DFT results

With LAK, we obtain for 3C-AlN (110) (slab thickness = 9.3 Å) an electron affinity of 2.7 eV. As measured, AlN (wurtzite, P63mc) has an electron affinity of 1.9 eV (298 K).
Calculations on MgTiO₃ in C2/m, no. 12 with PBEsol yield a volume of 10 Å³ per atom. Experiment gives MgTiO3 (R-3) a volume of 10.26 Å³/atom (diffraction).